Computed values

BaFCl (P4/nmm)
functional: GLLB-SC
harmonic mean of the directional hole effective masses: 1.702 m_e

Ba2ZrMoO6 (Fm-3m)
functional: PBEsol
a-axis length: 8.209 Å
mass per unit volume: 6.697 g/cm3
avg. NN distance rNN: 2.192 Å
shortest center-to-vertex distance in the Zr coordination polyhedron: 2.103 Å
largest Zr–ligand distance in the first coordination shell: 2.103 Å

O3-sodium cobalt oxide (R-3m)
functional: PBEsol
bulk modulus B0: 152 GPa

SbGaAs2 (P-4m2)
functional: PBE
mean atomic volume: 29 A^3/atom

scandium thiophosphate (ScPS4) (I-4)
functional: HSE03
calculated band-gap energy: 2.4 eV

Sr2TiSnO6 (P4/mmm), pressure: 2.5 GPa
functional: PBEsol
a-axis length: 5.596 Å
unit-cell parameter c: 3.974 Å
mass per unit volume: 5.841 g/cm3
avg. NN distance rNN: 2.120 Å
shortest center-to-vertex distance in the O coordination polyhedron: 1.928 Å
largest O–ligand distance in the first coordination shell: 2.029 Å

MgZnO2 (I41/amd), +1% uniaxial deformation along [100]
functional: PBEsol+D3
mean atomic volume: 9 A^3/atom

NbMoS3Se (P3m1)
functional: GFN1-xTB (tight binding)
remark: without LO-TO splitting
highest optical phonon frequency at Γ: 389 1/cm

TiSi (Cmmm)
functional: PBEsol
N(E) within ~0.2 eV of EF: 0.566 states/eV per atom
GH: 58.16 GPa
VRH Young's modulus: 153.7 GPa
expt.: TiSi (Pnma): Young's modulus = 214.84 GPa

ThO2 (Fm-3m), +2% biaxial strain in the (001) plane, other dimensions held
functional: SevenNet-l3i5 (machine-learned potential)
energy difference ΔE with respect to the unstrained lattice: 16.25 meV/atom
average in-plane normal stress (+ tensile, − compressive): 8.469 GPa

GeS2 (P3221)
functional: PBE+D3(BJ)
harmonic mean of the directional hole effective masses: 0.954 m_e

RuO2 (P42/mnm)
functional: LDA
mean atomic volume: 10 A^3/atom
expt.: volume = 10.45 Å³/atom (diffraction)

Ti2RuFeO6 (R3)
functional: vdW-DF-C09
calculated lowest direct band-gap energy E_dir: 0.617 eV

NbW3Si8 (Immm)
functional: r²SCAN
mass per unit volume: 8.787 g/cm3
avg. NN distance rNN: 2.622 Å
a-axis length: 4.559 Å
b lattice parameter: 7.896 Å
unit-cell parameter c: 9.126 Å
mean Nb-site bond distance (CN = 10): 2.637 Å

Cs2PbSnBr2Cl4 (I4/mmm)
functional: r²SCAN
mean atomic volume: 37 A^3/atom

fluorite TiO2 (Fm-3m)
functional: r²SCAN
formation energy from the elements: -3.1 eV per atom
expt.: TiO2 (rutile, P42/mnm): formation enthalpy = -945 kJ/mol (298.15 K)